CsKIn2O2 [Cm]; MACE-MPA-0 (machine-learned potential) (remark: without LO-TO splitting); highest-frequency Γ mode without LO–TO splitting: 318 1/cm
ScGaAl2N4 [Cmmm]; B1WC; calculated band gap E_g: 3.4 eV
ScGe (scandium monogermanide) [Cmcm], +1.5% [001]/[100] shear strain; r2SCAN+SOC; N(E) within ~0.2 eV of E_F: 0.471 states/eV per atom; average Fermi velocity: 4.754 10⁵ m/s; strain-induced change in total energy: 1.388 meV per atom; stress in shear: 1.560 GPa
HfAsBi [P4/nmm]; GGA-PBEsol; formation enthalpy: -0.2 eV/atom
MgScNO [P4/mmm], under uniaxial strain of +2.4% in the [001] direction, other dimensions fixed; WC; strain-induced change in total energy: 5.976 meV per atom; uniaxial normal stress (compression negative): 7.012 GPa
LaRh3Ga2 [P6/mmm]; HSE (remark: doubtful); N(E) within ~0.2 eV of E_F: 0.447 states/eV per atom
CdSn [Pm-3m]; MACE-MPA-0 (machine-learned potential); formation enthalpy: 0.1 eV/atom
MgGa2S3Te [P1]; GGA-PBEsol (remark: doubtful); hole effective mass (harmonic mean over directions): 0.482 m0
W4VN5 [P-6m2]; GGA-PBEsol; lowest ω_opt(Γ) (< 0 if imaginary): 65.73 1/cm; phonon-limited basal-plane resistivity at 300 K: 32.64 uOhm cm; c-axis resistivity due to electron-phonon scattering at 300 K: 54.23 uOhm cm; total EPC strength λ: 1.264; electron MFP at 300 K: 2.411 nm
LaMg [Imma]; GGA-PBEsol; N(E) within ~0.2 eV of E_F: 0.888 states/eV per atom; average Fermi velocity: 3.518 10⁵ m/s; intraband plasma frequency ω_p (isotropic average): 3.553 eV; direction-averaged ρλ: 17.01 10⁻¹⁶ Ω m²
BeMgCd2Te4 [P-42m]; SevenNet-l3i5 (machine-learned potential); shear modulus (VRH average): 14.70 GPa; Young's modulus (Voigt–Reuss–Hill average): 39.21 GPa; highest Γ-point phonon frequency of the simulation cell: 338.5 1/cm; ΔH_mix relative to BeCd3Te4 (P-43m) and BeMg3Te4 (P-43m): 0.819 meV per atom; Poisson's ratio ν_H in the Hill approximation: 0.333; longitudinal sound velocity v_l (polycrystalline): 3.455 km/s
AgO (silver(I,III) oxide) [P42/mmc]; r²SCAN; volume per atom: 15 Å³ per atom [measured: AgO (C2/c): volume 13.33 Å³/atom (diffraction)]
TaRh2 [Cmmm], (001) in-plane biaxial strain of -0.8%; HSE; N(E) within ~0.2 eV of E_F: 0.322 states/eV per atom; strain-induced change in total energy: 2.629 meV per atom; mean in-plane normal stress in the tension-positive convention: -3.557 GPa
Sr2BN2H [R-3m]; GGA-PBEsol (remark: without LO-TO splitting); highest-frequency Γ mode without LO–TO splitting: 1747 1/cm
In2BiSbS6 [Pmn21], (100) in-plane biaxial strain of +0.75%; r²SCAN (remark: without LO-TO splitting); highest-frequency Γ mode without LO–TO splitting: 324 1/cm
Y2Ni2GeSi [P-6m2]; WC (remark: doubtful: it includes the strain energy of another functional's geometry); formation enthalpy: -0.8 eV/atom
Si2TeS3 [C2]; r²SCAN; longitudinal sound velocity v_l (polycrystalline): 4.106 km/s; polycrystalline shear wave velocity: 2.470 km/s; θ_D from elastic constants: 275.6 K
MgZnSi2Sb2P2 [C2]; HISS (remark: doubtful: it includes the strain energy of another functional's geometry); ΔH_mix relative to MgZnSi2P4 (I-4) and MgZnSi2Sb4 (I-4): 65.55 meV per atom
SrSe3 [Pc]; r²SCAN; cell length a: 5.363 Å; cell length b: 7.415 Å; unit-cell parameter c: 7.513 Å; crystal density: 4.635 g cm⁻³; nearest-neighbor distance averaged over all atoms: 2.570 Å; conventional unit cell angle β: 128.9 degrees
Ca2SeH2 [P-3m1]; GGA-PBEsol; elastic stiffness coefficient c13: 30.43 GPa; elastic stiffness coefficient c33: 95.30 GPa; elastic stiffness coefficient c44: 37.31 GPa; Poisson's ratio ν_H in the Hill approximation: 0.222; longitudinal sound velocity v_l (polycrystalline): 5.529 km/s; polycrystalline shear wave velocity: 3.306 km/s
ScVSi [P4/nmm]; GGA-PBEsol; N(E) within ~0.4 eV of E_F: 0.835 states/eV per atom; spin polarisation in the vicinity of the Fermi level: 0.19 %; highest Γ-point phonon frequency of the simulation cell: 375.5 1/cm; maximum spin magnetic moment on a single atom: 0.152 μB
Sr2CrNbO6 [C2/m], +2% uniaxial strain along [010]; r²SCAN (remark: not the ground state); lowest ω_opt(Γ) (< 0 if imaginary): -39.66 1/cm
InAl2B2As5 [R3m], +1.12% [11-20]/[0001] shear strain; r²SCAN (remark: without LO-TO splitting); highest-frequency Γ mode without LO–TO splitting: 621 1/cm
FeTl3 [P42/mnm]; r²SCAN; calculated band gap E_g: 0.0 eV